{"compound": "Cu3AsP", "space_group": "I4mm, tetragonal", "method": "r2SCAN+rVV10", "atomic volume [Å³ per atom]": 14.9}
{"compound": "Cr2SnTe5", "space_group": "Cmcm, orthorhombic", "method": "r2SCAN+rVV10", "atomic volume [Å³ per atom]": 26.7}
{"compound": "La2TbTiO6", "space_group": "P-62m, hexagonal", "method": "r2SCAN+U", "atomic volume [Å³ per atom]": 15.9}
{"compound": "S", "space_group": "P21", "observed": "S (Fddd): volume = 25.32 Å³/atom (diffraction)", "method": "rev-vdW-DF2", "atomic volume [Å³ per atom]": 27.4}
{"compound": "La2MnIrN4", "space_group": "Cmmm, orthorhombic", "method": "r²SCAN", "atomic volume [Å³ per atom]": 13.8}
{"compound": "InMo3F12", "space_group": "P2_1/c, monoclinic", "method": "r²SCAN", "atomic volume [Å³ per atom]": 14.3}
{"compound": "Mg14AlCr3O6(CO3)14", "space_group": "R3, rhombohedral", "method": "r²SCAN", "atomic volume [Å³ per atom]": 9.4}
{"compound": "V3Mn3RuGa", "space_group": "R-3m", "method": "r²SCAN", "atomic volume [Å³ per atom]": 13.5}
{"compound": "SrMgIn2O5", "space_group": "P2_1, monoclinic", "method": "r²SCAN", "atomic volume [Å³ per atom]": 12.7}
{"compound": "PbHfF6", "space_group": "Cmme, orthorhombic", "method": "r²SCAN", "atomic volume [Å³ per atom]": 14.0}
{"compound": "GaHf2O4", "space_group": "P1", "method": "r²SCAN", "atomic volume [Å³ per atom]": 12.7}
{"compound": "MgZrN2", "space_group": "I41/amd", "method": "r²SCAN", "atomic volume [Å³ per atom]": 11.4}
{"compound": "La3Th9Sb13Te3", "space_group": "R3, rhombohedral", "method": "r2SCAN+rVV10", "atomic volume [Å³ per atom]": 30.5}
{"compound": "CaMgO2", "space_group": "P2/m", "method": "r²SCAN", "atomic volume [Å³ per atom]": 12.6}
{"compound": "Y2PtGeRu2O12", "space_group": "P312, trigonal", "method": "r2SCAN+rVV10", "atomic volume [Å³ per atom]": 12.1}
{"compound": "Dy2PdGeO6", "space_group": "P-1, triclinic", "method": "r²SCAN", "atomic volume [Å³ per atom]": 13.3}
{"compound": "Na4MnO4", "space_group": "Fmm2, orthorhombic", "method": "r2SCAN+U", "atomic volume [Å³ per atom]": 12.9}
{"compound": "SrCaMoO5", "space_group": "P2_12_12_1, orthorhombic", "method": "r²SCAN", "atomic volume [Å³ per atom]": 14.2}
{"compound": "GaSi3", "space_group": "C2/m, monoclinic", "method": "r²SCAN", "atomic volume [Å³ per atom]": 20.2}
{"compound": "Sc2Te3", "space_group": "R-3, rhombohedral", "observed": "Sc2Te3 (Fddd): volume = 29.41 Å³/atom (298 K, diffraction)", "method": "r2SCAN+rVV10", "atomic volume [Å³ per atom]": 30.0}
{"compound": "CoNiAl3", "space_group": "P-4c2", "method": "r²SCAN", "atomic volume [Å³ per atom]": 13.1}
{"compound": "Zr2WO7", "space_group": "P2_1, monoclinic", "method": "r2SCAN+rVV10", "atomic volume [Å³ per atom]": 12.0}
{"compound": "CsRuO4(O2)Cl", "space_group": "P-1, triclinic", "method": "r²SCAN", "atomic volume [Å³ per atom]": 25.2}
{"compound": "BiSi2O4", "space_group": "P-1, triclinic", "method": "r²SCAN", "atomic volume [Å³ per atom]": 18.6}
{"compound": "ordered Ba0.5Sr0.5TcO3", "space_group": "P6_3/mmc, hexagonal", "method": "HSE", "atomic volume [Å³ per atom]": 13.4}
{"compound": "Cs2KCr3H12", "space_group": "Pmna, orthorhombic", "method": "r2SCANh", "atomic volume [Å³ per atom]": 13.9}
{"compound": "YRhWO6", "space_group": "P2_1/c, monoclinic", "method": "r²SCAN", "atomic volume [Å³ per atom]": 12.4}
{"compound": "NaSrGd2Y3O5Cl6", "space_group": "Cm, monoclinic", "method": "HSE", "atomic volume [Å³ per atom]": 22.2}
{"compound": "MgSc2TaS6", "space_group": "F222", "method": "r2SCAN+rVV10", "atomic volume [Å³ per atom]": 20.3}
{"compound": "ScW2Ge", "space_group": "P42/n", "method": "r²SCAN", "atomic volume [Å³ per atom]": 16.8}
{"compound": "ZrVGe2", "space_group": "Immm, orthorhombic", "method": "r²SCAN", "atomic volume [Å³ per atom]": 16.7}
{"compound": "HgZn2In4Se9", "space_group": "P1, triclinic", "method": "r2SCAN+rVV10", "atomic volume [Å³ per atom]": 27.0}